Calculated properties

| crystal | space group | system | observed | theory | remark | result |
|---|---|---|---|---|---|---|
| Nb2WMo2 | R-3m | (0001) surface, 9.2 Å film | - | DFT-PBEsol | - | average nearest-neighbor distance 2.618 Å; vertical distance between the film's topmost and bottommost nuclei 7.709 Å; minimum interatomic distance 2.483 Å |
| Al2O3 | - | (0001) film, about 9 Å thick, with Ga for the outermost Al | - | DFT-PBEsol | - | ionization potential (IP) 6.42 eV |
| B6P | R-3m | neutral P vacancy, 28-atom cell | - | DFT-PBE | - | total magnetic moment per cell 0.996 Bohr magnetons; largest on-site spin moment 0.291 Bohr magnetons |
| zinc-blende GaBi | F-43m, no. 216 | (1 1 0)-oriented surface, 9.1 Å thin film | - | WC | doubtful: the gap is so narrow that the bands may be crossed or inverted | calculated minimum direct energy gap 0.229 eV |
| Gd-Pt compound GdPt3 | - | (111) film, with a thickness of about 9 Å | - | DFT (r2SCAN) | - | net spin moment 1.79 Bohr magnetons per atom |
| karrooite (MgTi2O5) | Cmcm, no. 63 | (0 0 1)-oriented surface, 10.1 Å thin film | - | DFT-PBE | - | electron affinity χ 3.91 eV |
| Ru | - | (0001) film, ca. 8 Å thick, outermost ruthenium exchanged for iron | - | vdW-DF-cx | - | DOS within ~0.2 eV of EF 1.337 states/eV per atom; spin polarization near the Fermi level -36.20 %; largest on-site spin moment 2.424 Bohr magnetons |
| zirconium niobium boride (ZrNb3B8) | P6/mmm, no. 191 | - | - | DFT-PBEsol | - | ΔHf -0.86 eV atom⁻¹ |
| α-TiCl3 | - | sheet, 2-layer stack | - | hybrid DFT (HSE06) | - | calculated energy band gap 2.54 eV |
| Pt-Cu compound PtCu2 | P-3m1, no. 164 | (11-20)-oriented surface, 4.0 Å thin film | - | DFT-PBE | - | work function 4.84 eV |
| Ni2GeSi | P2_1/m, no. 11 | (0 0 1)-oriented surface, 17.0 Å thin film | - | DFT (LDA) | - | calculated energy band gap 0.00 eV |
| HfZrVN3 | P-3m1 | Ti substituting for Zr, 16.7% Ti | - | DFT-PBE | doubtful: the cells may differ in a second way, such as a distortion that only some of them made, so their differences needn't come from the stated change | DOS within ~0.4 eV of EF 0.473 states/eV per atom |
| SnHfGe2 | R3m | (11-20) surface, 13.0 Å film | - | DFT-PBEsol | doubtful: the cells may differ in a second way, such as a distortion that only some of them made, so their differences needn't come from the stated change | work function 4.58 eV |
| SnSiC2 | R3m, no. 160 | (11-20)-oriented surface, 10.0 Å thin film | - | hybrid DFT (HSE06) | - | calculated energy band gap 1.12 eV |
| 2H ε-GaSe | - | sheet, 4-layer stack | GaSe (P-6m2): ionisation energy = 5.4 eV (ultraviolet photoemission in ultrahigh vacuum) | HSE06@PBE | - | ionization potential (IP) 5.54 eV |
| alpha-GaTe | - | sheet, thickness 1 layer | GaTe (C2/m): band gap = 1.67 eV (nanostructure, 4 layers, room-temperature photoluminescence peak) | HSE06@PBE | - | calculated energy band gap 1.77 eV |
| sodium lithium thallium telluride (Na2LiTlTe3) | P4/mmm, no. 123 | - | - | DFT-PBE | - | bulk modulus K 23 GPa |
| BaSrZnTeO6 | F-43m, no. 216 | - | - | revTPSS | - | atomic volume 13.2 A^3/atom |
| MgTa2O6 | P42/mnm | - | band gap = 4.28 eV (absorption edge in optical transmission) | HSE06@PBE | - | calculated largest gap near EF 4.747 eV; calculated gap between the highest occupied and lowest unoccupied levels 4.747 eV |
| Eu-Ag-Au compound EuAg4Au | Cmmm, no. 65 | - | - | DFT-PBEsol | - | largest on-site spin moment 6.589 Bohr magnetons; energy of mixing ΔE_mix (reference states: EuAu5 and EuAg5, both in space group P6/mmm) -14.44 meV atom⁻¹ |
| In2GaP2As | Imm2, no. 44 | (0 1 0)-oriented surface, 8.2 Å thin film | - | PBE0@PBE | - | calculated minimum direct energy gap 2.386 eV |
| cesium hafnium sulfide (Cs2HfS3) | P2_1/m, no. 11 | - | - | DFT-PBEsol | - | a-axis length 8.265 Å; lattice parameter b 3.856 Å; c-axis lattice parameter 10.81 Å; mass per unit volume 5.248 g/cc; average nearest-neighbor distance 2.761 Å; lattice parameter β (conventional cell) 97.09 deg |
| zinc-blende CdSe | F-43m, no. 216 | neutral interstitial Se (Se_i), 32-atom simulation cell | undoped CdSe (zincblende, F-43m): band gap = 1.7 eV (300 K) | HSE06@PBE | - | calculated largest gap near EF 1.252 eV; calculated gap between the highest occupied and lowest unoccupied levels 1.252 eV |
| In2Ga4Se3S3 | Cm, no. 8 | - | - | r2SCAN+D3(BJ) | - | electron effective mass 0.19 m₀ |
| geikielite (MgTiO3) | R-3, no. 148 | Nb dopant on a Ti site (Nb_Ti), dopant: Nb, 12.5% | - | DFT-PBEsol | - | total magnetic moment per cell 0.999 Bohr magnetons; largest on-site spin moment 0.121 Bohr magnetons |
| rhombohedral LaAlO3 | R-3c | N substituting for O, 8.33% N | - | DFT (LDA) | - | total magnetic moment per cell 1 Bohr magnetons; largest on-site spin moment 0.504 Bohr magnetons |
| V-Mn-Co compound V2MnCo | P4/mmm, no. 123 | (1 1 0)-oriented surface, 6.1 Å thin film | - | DFT-PBEsol | - | work function 4.79 eV |
| alpha-cristobalite-like CO2 | P4_12_12, no. 92 | (0 0 1)-oriented surface, 7.0 Å thin film | - | DFT-PBE | - | calculated energy band gap 5.41 eV |
| cadmium tin sulfide (CdSnS3) | R-3, no. 148 | - | - | DFT-PBE | - | atomic volume 22.9 A^3/atom |
| Al4GaP4Sb | Cm, no. 8 | - | - | DFT-PBE | - | avg. distance from Ga to its 4 NNs 2.415 Å; avg. distance from Al to its 4 NNs 2.456 Å |
| ε-Au3In | - | (1 0 0)-oriented surface, 7.1 Å thin film | - | DFT-PBEsol | - | DOS within ~0.2 eV of EF 0.461 states/eV per atom |
| yttrium silver telluride (YAgTe2) | P-42_1m, no. 113 | (1 0 0)-oriented surface, 13.8 Å thin film | - | hybrid DFT (HSE06) | - | ionization potential (IP) 5.77 eV |